Computed values

Ta6MoCo5 in Immm, orthorhombic by DFT (r2SCAN) (remark: not the ground state) → E_form -0.19 eV atom⁻¹
Ir2Ni12CuAg in Cmmm by BEEF-vdW (remark: doubtful: it includes the strain energy of another functional's geometry) → E_form 0.10 eV atom⁻¹
TaSeS in R3m, R3m order with 40% unlike pairs by r2SCAN+D3(BJ) → electronic DOS in a window of about ±0.4 eV centered on the Fermi energy 0.621 states/eV per atom, energy relative to the R3m ordering with 15% unlike pairs -9.596 meV atom⁻¹
AuSb3O6 in P2/m, at 15 GPa by DFT-PBEsol → distance from O to its farthest first-shell neighbor 2.347 angstrom, volume strain εV -14.45 %
Nb3MoRu2 in P4/mmm, tetragonal, under biaxial strain of -1% in the (001) plane by DFT (r2SCAN) → volume per atom 15.9 Å³ per atom
Mg2Cd2S3Se in Pmm2, orthorhombic by DFT-PBEsol → E_form -0.98 eV atom⁻¹
Ga2AlTe4 in P1, triclinic by WC (remark: doubtful: it includes the strain energy of another functional's geometry) → configurational energy (I-42m ordering taken as zero) 9.638 meV atom⁻¹
RhCo2Ru2Al5 in P4/mmm, tetragonal by DFT-PBEsol → stiffness matrix element C44 131.3 GPa, Poisson's ratio (Hill) 0.261, longitudinal wave velocity of the polycrystalline aggregate 6.977 km s⁻¹, S-wave velocity of the polycrystalline material 3.968 km s⁻¹, Debye characteristic temperature from elastic data 566.6 K
Au2ZnSnS4 in I-42m, tetragonal by DFT (r2SCAN) → R at 589 nm 24.15 %, n at 589 nm 2.716, extinction coefficient k at 589 nm 0.716, n at 193 nm 2.169, extinction coefficient k at 193 nm 1.575
Co2NiSi2 in R3m, rhombohedral by DFT (r2SCAN) → incompressibility 224 GPa
W6Cu7 in R-3m, +1% uniaxial strain along [1-100] by hybrid DFT (HSE06) → calculated VBM–CBM gap 0.00 eV
cubic Y2O3 in Ia-3, cubic by MACE-MPA-0 (machine-learned potential) → volume per atom 15.3 Å³ per atom; vs expt.: volume = 14.81 Å³/atom (diffraction)
Cd6S2SeTe3 in Cm, +2% biaxial strain in the (001) plane, other dimensions held by DFT-PBEsol (remark: doubtful: the gap is so narrow that the bands may be inverted) → reciprocal of the direction-averaged inverse hole effective mass 0.116 m_e
BaAl2HfO6 in R-3, rhombohedral by DFT-PBEsol → volume per atom 14.2 Å³ per atom
Al3BAs3Sb in Amm2, orthorhombic, uniaxially strained by -2% along [001] by DFT-PBEsol → energy difference ΔE with respect to the unstrained lattice 2.279 meV atom⁻¹, uniaxial tensile stress (negative in compression) -1.628 GPa
SrAg3Ga2 in P6/mmm, hexagonal by DFT-PBEsol (remark: without LO-TO splitting) → highest Γ-point phonon frequency 191 cm-1